formula	symmetry	functional	result	observed
rhombohedral Ti2AgLaO6	R3	DFT (r2SCAN)	crystal density 6.21 g/cm^3; cohesive energy (E_coh) 6.30 eV/atom	-
monoclinic Cu2SiS3	-	a calculation of effective masses (r2SCAN on HSE06's structure, without spin-orbit coupling)	absolute VBM offset between spin channels 0.00 eV; larger of the average electron and hole effective masses in r2SCAN 1.50 m₀	-
YOBr	P4/nmm	hybrid DFT (HSE06)	calculated E_gap 5.6 eV	-
Na2Pd	I4/mcm	DFT (r2SCAN)	formation enthalpy -0.1 eV/atom	-
hexagonal yttrium chloride (YCl3)	P63/mcm	vdW-DF-cx	mean atomic volume 32 Å^3/atom	YCl3 (C2/m): volume 31.05 Å³/atom (diffraction)
tetragonal Th2COCl2	P-4m2	DFT (r2SCAN)	magnetic moment 0.0 Bohr magnetons per atom	-
KCoO2	I-42d	r2SCAN+U	crystal density 3.65 g/cm^3; energy relative to competing phases 18 meV/atom	KCoO2 (tetragonal, P4/nmm): density 3.65 g/cm³ (powder, directly measured, not X-ray density)
cubic Be5Pd	F-43m	r2SCAN, from the Fermi surface	average plasma frequency 3.29 eV	-